Simulation summary

rhombohedral cesium trichlorogermanate (space group R3m), on the r2SCAN+rVV10 structure / r²SCAN+rVV10 with independent particles and HSE06's gap, where absorption reaches 1 per μm / calculated optical gap: 2.46 eV
MnP-type iridium monosilicide / PBE / formation energy: -0.68 eV per atom; vs measured: formation enthalpy -134 kJ/mol (298 K)
sodium lutetium sulfide (NaLuS2) (space group R-3m) / HSE06 / lattice constant a: 3.898 Å / lattice constant c: 19.907 Å; vs measured: a = 3.887, c = 19.706 Å (diffraction)
D023 zirconium trialuminide (space group I4/mmm) / r²SCAN+D3 / formation energy: -0.53 eV per atom; vs measured: formation enthalpy -206 kJ/mol (at 298 K, by solution calorimetry)
beta-brass (CuZn) (space group Pm-3m) / AM05 / elastic constant C33: 145 GPa / elastic constant C44: 99.4 GPa / elastic constant C66: 99.4 GPa; vs measured: C44 82.4 GPa (298 K, adiabatic)
LaOBr (space group P4/nmm), on the r2SCAN structure / LC-ωPBE / calculated band gap: 10.45 eV; vs measured: band gap 5.35 eV (powder, diffuse reflectance)
orthorhombic LuFeO3 (space group Pnma) / PBE+D3 / formation energy: -2.44 eV per atom
Ag2MoI4O14 (space group C2/c) / vdW-DF-cx / lattice constant a: 12.315 Å / lattice constant b: 5.630 Å / lattice constant c: 17.315 Å / cell angle β: 99.13 degrees
spinel Yb2CdS4 / HSE06 / formation energy: -1.65 eV per atom
Ba6Al4(B6O13)(B6O14)(BO3)2 (space group P-1) / r²SCAN / calculated least direct gap: 5.14 eV
LaSbS2Br2 (space group P21/c) / r²SCAN+D3 / volume: 28.3 Å³ per atom; vs measured: volume 28.48 Å³/atom (diffraction)
huntite-type gadolinium ferroborate / RPBE / volume: 10.6 Å³ per atom; vs measured: volume 9.87 Å³/atom (297 K, diffraction)
gamma-disilver tungstate / MS2 / lattice constant a: 9.335 Å; vs measured: a = 9.335 Å (powder X-ray diffraction)
wurtzite indium mononitride (space group P63mc) / r²SCAN0 / calculated band gap: 1.57 eV; vs measured: band gap 0.7 eV (photoluminescence)
cubic SrF2 (space group Fm-3m) / HSEsol / formation energy: -4.12 eV per atom; vs measured: formation enthalpy -1217.1 kJ/mol (cubic, 298 K)
L12 Fe3Pt (space group Pm-3m) / vdW-DF-cx / formation energy: -0.05 eV per atom